B3LYP run on Sr2YNbO6 (P21/c) finished: static εr = 33.1; vs experiment: static permittivity 32 (ceramic, microwave frequency)
r²SCAN+U, with HSE06's ε∞ run on cubic perovskite KCoF₃ finished: static εr = 7.1; vs experiment: static permittivity 7.01 (infrared reflectivity fit)
rev-vdW-DF2 run on ScCo₂ (Fd-3m, cubic) finished: site-resolved spin magnetic moment of Sc = 0.20 Bohr magnetons, site-resolved spin magnetic moment of Co = 1.00 Bohr magnetons
revPBE+D3 run on half-Heusler TiNiSn (F-43m) finished: vL = 5.70 km/s, transverse sound velocity = 3.21 km/s, characteristic Debye temperature Θ = 415 K; vs experiment: Debye temperature 417 K (calorimetric, low-temperature specific heat)
revPBE+D3 run on zinc-blende BeTe finished: orientation-averaged shear modulus G = 43.5 GPa, effective isotropic Young modulus Y = 106 GPa, Poisson's ratio (polycrystalline average) = 0.221, elastic tensor component C11 = 104 GPa, elastic tensor component C12 = 43.2 GPa, elastic tensor component C13 = 43.2 GPa; vs experiment: BeTe (F-43m): C11 89 GPa (film, Raman frequencies of folded acoustic phonons)
HSE06+D3 run on La2O2(SO4) (C2/c) finished: average volume per atom = 13.4 Å³/atom
rVV10 run on fluorite-type AuGa₂ finished: elastic tensor component C33 = 70.9 GPa, elastic tensor component C44 = 17.7 GPa, elastic tensor component C66 = 17.7 GPa
revPBE+D3 run on half-Heusler ZrNiSn (F-43m, cubic) finished: calculated Eg^dir = 0.91 eV; vs experiment: smallest direct gap 1.0 eV (half-Heusler, single crystal, optical reflectivity with Kramers-Kronig analysis)